Computed values

Ba2CuS3 [P-6], at 1.5 GPa by PBEsol => maximum local spin moment 0.000 μ_B
BC8 Si, +2% biaxial strain in (001), no Poisson relaxation by LDA (remark: without LO-TO splitting) => highest-frequency Γ mode without LO–TO splitting 449 cm⁻¹ [measured: unstrained Si (Fd-3m): highest zone-centre phonon = 521 cm⁻¹ (at room temperature, by Raman spectroscopy)]
ZrPt2NiGe4 [Pm], +2% strain applied along the [010] axis by PBEsol => DOS near EF (about ±0.2 eV) 0.520 states/eV per atom, E(ε) − E(0) 1.879 meV per atom, tension-positive uniaxial stress 1.729 GPa
WTaNbMo3 [Cmm2] by PBEsol => V/N 16.1 Å3/atom
Sc3Ga5BAl3N12 [P31m] by PBEsol => lowest zone-centre optic mode frequency (negative when imaginary) 87.40 cm⁻¹
Cd4ZnTe5 [Imm2], -1% biaxial strain in the (001) plane by r2SCAN => calculated smallest valence-to-conduction band gap at the same k-point 1.208 eV [measured: Cd0.8Zn0.2Te (alloy, F-43m): optical gap = 1.57 eV (300 K, transmission cut-on energy, optical transmission)]
MnFe2Al [I4/mmm], under biaxial strain of +1.5% in the (100) plane by SevenNet-l3i5 (machine-learned potential) => Γ-point frequency of the computational cell's topmost phonon branch 398.3 cm⁻¹, E(ε) − E(0) 5.029 meV per atom, average of the two in-plane principal stresses (tension taken as positive) 4.517 GPa
HfTi2Ni3Sn3 [Imm2], +0.8% uniaxial strain along [001] by PBE (remark: doubtful) => electron effective mass m* 0.70 m₀